PBEsol run on Mg3Zn5S6Te2 (P3m1) (remark: without LO-TO splitting) finished: maximum zone-center phonon frequency (no LO-TO splitting) = 386 1/cm
PBEsol run on ordered CuAl₀.₂₅Ga₀.₇₅Te₂ (P1, No. 1) finished: calculated smallest direct gap = 0.273 eV [experiment: CuAl0.25Ga0.75Te2 (alloy, I-42d): band gap = 1.34 eV (nanostructure)]
LAK run on C₂H₁₀N₂Te₅ (P2₁2₁2, No. 18) finished: calculated energy gap = 0.0 eV
revTPSS run on Cu₃BiO₆ (Cmmm, No. 65) finished: calculated energy gap = 0.0 eV
HSE06 run on CaB₂S₄ (I4/m, No. 87) finished: electron effective mass = 0.53 m_0
PBEsol run on VCo₃ (I4/mmm, No. 139) finished: ΔE_f = -0.2 eV/atom
mTASK run on ordered In₀.₂₅Ga₀.₇₅As₀.₂₅Sb₀.₇₅ (Pmm2, No. 25) finished: calculated smallest direct gap = 0.402 eV
TASK run on HfNbPtS₆ (P3m1, No. 156), (0001) in-plane biaxial strain of -3% finished: DOS near E_F (about ±0.2 eV) = 0.220 states/eV per atom
PBEsol run on CaAuO₂ (Cmmm, No. 65) finished: DOS near E_F (about ±0.2 eV) = 0.050 states/eV per atom, Hill shear modulus = 43.07 GPa, E_VRH = 114.8 GPa, Hill-averaged Poisson ratio = 0.332, polycrystalline longitudinal elastic wave velocity v_l = 4.573 km s⁻¹, S-wave velocity of the polycrystalline material = 2.292 km s⁻¹
PBEsol run on Li3PSe4 (I-42m) finished: ΔE_f = -0.7 eV/atom
r2SCAN run on Ru₃Ni₂Co₂ (R-3m, No. 166), lattice parameters set to Ru₃Rh₂Co₂ values finished: DOS near E_F (about ±0.2 eV) = 1.169 states/eV per atom, electron spin polarization in an energy window around E_F = -44.56 %, maximum spin magnetic moment on a single atom = 1.995 μ_B
HSE03 run on SrCu₂O₄ (I4₁/a, No. 88) finished: calculated smallest direct gap = 1.978 eV, median energy of optical transitions = 4.038 eV